| formula | symmetry | case | theory | remark | result | experiment |
|---|---|---|---|---|---|---|
| NaLiTi2Ir2Sn2 | P-4m2 | - | r2SCANh | - | onset of strong absorption (10 per μm) 2.279 eV; reflectance at 589 nm 45.89 %; refractive index at 589 nm 5.200; extinction coefficient at 589 nm 0.037; refractive index at 193 nm 1.613; extinction coefficient at 193 nm 2.462 | - |
| Ba2Bi3SbO8 | Cm | - | PBEsol+D3 | doubtful: it includes the strain energy of another functional's geometry | energy of mixing from BaBi2O4 and BaSb2O4 in the C2/m structure 3.965 meV/atom | - |
| Ca2RuSi2 | C2/m | - | DFT (PBEsol) | - | volume 20.1 Å³/atom | - |
| VNiGa | I4mm | (110) slab, 11.3 Å thick layer | HSE06 hybrid DFT | - | theoretical band gap 0.00 eV | - |
| stannite Cu2CdSnSe4 | - | Rh-for-Sn substitution (Rh(Sn)), 1 out of 4 | SevenNet-l3i5 (machine-learned potential) | - | substitution energy 1.55 eV | - |
| Au3Ga2Al | - | slab cut parallel to the (001) plane, approximately 10 Å in thickness, {001}-oriented in the parent tetragonal frame, copper in place of the outermost gold | HSE12 | - | theoretical band gap 0.00 eV | - |
| PbTiO3 | C2/m | (010) surface, 7.6 Å film | HSE06 hybrid DFT | - | surface energy 0.44 J/m2 | - |
| PbSnO3 | C2/c | - | PBEsol0 | - | theoretical widest gap near the Fermi level 3.451 eV; theoretical gap between filled and empty levels 3.451 eV | PbSnO3 (Fd-3m): band gap 2.8 eV (powder, UV-vis diffuse reflectance) |
| Sr3Ag3Zn7Ga | P1 | far pair | r2SCAN+SOC | doubtful: it includes the strain energy of another functional's geometry | interaction energy of the pair (negative for attraction) 0.037 eV | - |
| Sc4RuAg3 | P4/mmm | - | PET-MAD-S 1.6 (machine-learned potential) | - | formation energy -0.40 eV/atom | - |
| Rb2K2ZnP2 | R3m | - | DFT (PBEsol) | - | bulk modulus 17 GPa | - |
| TaCoCuAl | P4mm | - | DFT (PBEsol) | - | formation energy -0.27 eV/atom | - |
| MgZn2Te3 | C2221 | (110) slab, 11.8 Å thick layer | DFT (PBEsol) | - | electron affinity 3.60 eV | - |
| Pt5PdTe4S8 | P1 | - | rev-vdW-DF2 | - | formation energy -0.37 eV/atom | - |
| AgAl5 | P-3m1 | (10-10) surface, 7.4 Å film | r2SCAN meta-GGA | - | surface energy 0.93 J/m2 | - |
| La5Pd5Zn2 | C2/m | neutral La-site vacancy (V(La)) (10-fold site), simulation box of 36 atoms | vdW-DF | - | density of states within about 0.4 eV of the Fermi level 0.725 states/eV per atom | - |
| CaLaZn | I4mm | (100) slab, 9.0 Å thick layer | r2SCAN+SOC | doubtful: it includes the strain energy of another functional's geometry | surface energy 0.92 J/m2 | - |
| PdSeS | P213 | - | WC | doubtful: it includes the strain energy of another functional's geometry | energy of mixing from PdSe2 and PdS2 in the Pa-3 structure 18.16 meV/atom | - |
| Nb7Mo | I4/mmm | - | HSE06 hybrid DFT | - | density of states within about 0.4 eV of the Fermi level 1.074 states/eV per atom | - |
| Y4CNO2 | I4/mmm | neutral Y-site vacancy (V(Y)) (next to 1 C, 1 N and 4 O), simulation box of 32 atoms | r2SCAN meta-GGA | - | mean outward shift of the defect site's first shell of neighbours 0.188 Å; largest shift of a host atom 0.223 Å | - |
| SrMg3SnN4 | Cm | (010) slab, 3.4 Å thick layer | HSE06 hybrid DFT | - | theoretical band gap 1.30 eV | - |
| Ca4Ag2InGa | R-3m | Hg-for-Ga substitution (Hg(Ga)), 1 out of 4 | DFT (PBEsol) | - | density of states within about 0.4 eV of the Fermi level 0.628 states/eV per atom | - |
| Y3Pd3Zn2Cd | Amm2 | - | AM05 | doubtful: it includes the strain energy of another functional's geometry | formation energy -0.69 eV/atom | - |
| RhCo8 | I4/mmm | (100) surface, 3.7 Å film | PBEsol+SOC | - | density of states within about 0.2 eV of the Fermi level 1.518 states/eV per atom; largest spin moment on one atom 1.886 μB; largest orbital moment on one atom, in size 0.122 μB | - |